| compound | space group | case | lab value | functional | remark | result |
|---|---|---|---|---|---|---|
| BiSbSe3 | - | sheet, both in-plane lattice constants changed by -1.2% | - | DFT (PBEsol) | - | conduction band minimum below the vacuum level 5.0 eV |
| WMoRu6 | P-6m2 | (0001) in-plane biaxial strain of +2% | - | DFT (PBEsol) | - | mean density of states in a window of roughly ±0.2 eV centred on E_F 1.027 states/eV per atom; total energy per atom referenced to zero strain 21.16 meV per atom; mean in-plane normal stress in the tension-positive convention 11.48 GPa |
| WMoS4 | - | sheet, -1% biaxial strain in its plane | - | hybrid DFT (HSE06) | - | calculated direct gap E_g,dir 2.357 eV |
| TiRuIrAl | P4mm | +1.2% biaxial strain in the (110) plane | - | MACE-MPA-0 (machine-learned potential) | - | V/N 14 Å³ per atom |
| Mg | C2/m | - | - | TPSS | doubtful | mean density of states in a window of roughly ±0.2 eV centred on E_F 0.437 states/eV per atom; average electron speed at the Fermi level 8.680 10⁵ m/s |
| CsAuF2 | R-3m | - | - | PBEsol+U | doubtful: the gap is so narrow that the bands may be inverted | m_e* 0.50 m₀ |
| TaWTi2Si4 | Pmm2 | - | - | PET-OMat-S (machine-learned potential) | - | lowest ω_opt(Γ) (< 0 if imaginary) 88.35 cm^-1 |
| Ga2TeSe | P-6m2 | pressure: 2 GPa | - | PET-MAD-S 1.6+D3(BJ) (machine-learned potential) | without LO-TO splitting | highest-frequency Γ mode without LO–TO splitting 315 cm^-1 |
| PbB2SiO6 | R-3 | - | - | HSE06@PBE | - | calculated bandgap 5.9 eV |
| TiZr3O8 | I4/mmm | - | - | DFT (PBE) | - | formation energy -3.2 eV per atom |
| Y5InN6 | C2/m | - | - | DFT (LDA) | - | directionally averaged hole effective mass (harmonic mean) 0.497 m₀ |
| InCuO | P4322 | pressure: 4.5 GPa | - | DFT (r2SCAN) | - | V/N 17 Å³ per atom |
| ZrTiO4 | Cmmm | (100) in-plane biaxial strain of -1.6% | - | DFT (PBEsol) | - | lowest ω_opt(Γ) (< 0 if imaginary) -60.03 cm^-1 |
| Sr2LaRuO6 | R-3 | (11-20) in-plane biaxial strain of +1.5% | - | PBE0@PBE | - | calculated bandgap 3.1 eV |
| marcasite-type RuAs2 | Pnnm | +0.5% uniaxial strain along [010] | unstrained RuAs2 (Pnnm): band gap 0.8 eV (powder, 300 K, optical reflectance) | HSE06@PBE | doubtful: the k-points may have missed a band edge, or a crossing of bands | calculated bandgap 1.0 eV |
| InGaSb2 | P3m1 | - | - | PBE+D4 | - | V/N 32 Å³ per atom |
| L12 Fe3Al | - | - | Fe3Al (Fm-3m): formation enthalpy -78 kJ/mol (assessed experimental data) | DFT (PBE) | - | formation energy -0.2 eV per atom |
| MnCoPd2 | Pmmm | - | - | DFT (r2SCAN) | - | calculated bandgap 0.0 eV |
| WSSe | - | sheet | - | DFT (PBEsol) | doubtful | VBM depth below vacuum 5.8 eV |
| Al2NP | P3m1 | (0001) in-plane biaxial strain of -4.5% | - | DFT (r2SCAN) | - | calculated bandgap 0.0 eV |
| orthorhombic ZnSiN2 | Pna21 | +1.5% [010] uniaxial strain | - | DFT (PBE) | - | directionally averaged hole effective mass (harmonic mean) 1.143 m₀; total energy per atom referenced to zero strain 1.973 meV per atom; uniaxial stress (+ tensile, − compressive) 4.071 GPa |
| LiSbHf2O6 | I-42m | pressure: 8 GPa | - | DFT (PBE) | - | calculated bandgap 1.8 eV |
| K2AgFeF6 | Fm-3m | - | - | SCAN | - | magnetization M 0.5 μB per atom |
| pyrite-type RuS2 | Pa-3 | initialized in the P1 phase | - | DFT (LDA) | doubtful: it includes the strain energy of another functional's geometry | E − E_pyrite 0.050 meV per atom |
| SnGeO4 | Cmmm | - | - | MACE-MPA-0 (machine-learned potential) | without LO-TO splitting | highest-frequency Γ mode without LO–TO splitting 733 cm^-1 |
| Ba2ZrSnO6 | P4/mmm | (001) in-plane biaxial strain of -0.5% | - | rSCAN | - | m_e* 0.33 m₀ |
| Hg5SeTe4 | Cm | +1% biaxial strain in (001), no Poisson relaxation | - | PET-OMat-S+D3(BJ) (machine-learned potential) | - | total energy per atom referenced to zero strain 1.928 meV per atom; mean in-plane normal stress in the tension-positive convention 0.885 GPa |
| tetragonal SrHfO3 | - | +0.75% [100] uniaxial strain | - | DFT (PBE) | - | lowest ω_opt(Γ) (< 0 if imaginary) -82.45 cm^-1; mean electronic dielectric constant ε_∞ 4.368; mean long-wavelength refractive index 2.090 |
| SnSi5 | P3m1 | - | - | hybrid DFT (HSE06) | - | calculated direct gap E_g,dir 0.928 eV |
| TaGeC2 | P63mc | - | - | DFT (PBE) | - | lowest ω_opt(Γ) (< 0 if imaginary) 46.45 cm^-1 |
| CdHgTe2 | R3m | - | - | Stillinger-Weber (force field) | - | V/N 34 Å³ per atom |
| HfCo6Ge6 | P6/mmm | -2.4% biaxial strain in the (0001) plane | - | PET-OMat-S (machine-learned potential) | - | total energy per atom referenced to zero strain 17.84 meV per atom; mean in-plane normal stress in the tension-positive convention -9.573 GPa |